compound; symmetry; system; theory; result; measured
MnP-type nickel monosilicide; Pnma; (001) in-plane biaxial strain of -1.6%; DFT (PBEsol); "a-axis lattice constant 5.000 angstrom; b lattice parameter 3.322 angstrom; length of lattice vector c 5.600 angstrom; density 6.197 g/cc; nearest-neighbor distance averaged over all atoms 2.252 angstrom; minimum distance from Si to its nearest neighbors 2.252 angstrom"; "NiSi (Pnma): a = 5.182, b = 3.334, c = 5.619 Å (powder X-ray diffraction, on the paper's own axes); unstrained NiSi (B31 (MnP type), Pnma): density 5.86 g/cm³"
Pr2Cr3Co14; R-3m; -; DFT (PBE); "a-axis lattice constant 8.399 angstrom; length of lattice vector c 12.11 angstrom"; -
Bi2MnTe4; -; freestanding sheet; r2SCAN meta-GGA; "a-axis lattice constant 4.331 angstrom; nearest-neighbor distance averaged over all atoms 3.000 angstrom; vertical height h between the lowest and highest atoms 10.88 angstrom"; -
In4AsSb3; P-4m2; at 3 GPa; DFT (PBE); "a-axis lattice constant 4.535 angstrom; length of lattice vector c 12.68 angstrom; density 5.729 g/cc; nearest-neighbor distance averaged over all atoms 2.752 angstrom; minimum distance from In to its nearest neighbors 2.676 angstrom; longest In–X distance (X = first-shell neighbor) 2.799 angstrom"; -
Pb2BiTaO6; Amm2; -0.5% biaxial strain in the (001) plane; DFT (PBEsol); "a-axis lattice constant 8.026 angstrom; b lattice parameter 6.299 angstrom; length of lattice vector c 6.575 angstrom; density 8.995 g/cc; nearest-neighbor distance averaged over all atoms 2.066 angstrom; minimum distance from Ta to its nearest neighbors 1.849 angstrom"; -
SnCo8K4; C2/m; -; DFT (PBE); "a-axis lattice constant 19.50 angstrom; b lattice parameter 5.830 angstrom; length of lattice vector c 10.07 angstrom; lattice parameter β (conventional cell) 101.1 deg"; -
Cr2YRbO6; P4/mmm; -; DFT (PBE); "a-axis lattice constant 3.896 angstrom; length of lattice vector c 7.424 angstrom; density 5.516 g/cc; nearest-neighbor distance averaged over all atoms 2.055 angstrom; minimum distance from O to its nearest neighbors 1.850 angstrom; longest O–X distance (X = first-shell neighbor) 1.966 angstrom"; -
Si4Ge3C; P-43m; -; DFT-LDA; "a-axis lattice constant 5.195 angstrom; density 4.054 g/cc; nearest-neighbor distance averaged over all atoms 2.127 angstrom"; -
Si3Ge2Sn; Imm2; (001) in-plane biaxial strain of +0.5%; DFT (PBE); "a-axis lattice constant 4.081 angstrom; b lattice parameter 4.087 angstrom; length of lattice vector c 17.23 angstrom; density 4.024 g/cc; nearest-neighbor distance averaged over all atoms 2.465 angstrom; minimum distance from Sn to its nearest neighbors 2.585 angstrom"; -
SnNi2LiF9; Cccm; -; PBE+U; "a-axis lattice constant 7.060 angstrom; b lattice parameter 11.26 angstrom; length of lattice vector c 7.626 angstrom"; -
Li2NiAlO4; C2/m; -0.75% biaxial strain in the (001) plane; DFT (PBEsol); "a-axis lattice constant 9.547 angstrom; b lattice parameter 2.821 angstrom; length of lattice vector c 4.871 angstrom; density 4.204 g/cc; nearest-neighbor distance averaged over all atoms 1.942 angstrom; minimum distance from Ni to its nearest neighbors 1.932 angstrom"; -
WZrSe4; Pc; -; r2SCAN meta-GGA; "a-axis lattice constant 6.410 angstrom; b lattice parameter 6.381 angstrom; length of lattice vector c 6.711 angstrom; density 7.273 g/cc; nearest-neighbor distance averaged over all atoms 2.562 angstrom; lattice parameter β (conventional cell) 100.6 deg"; -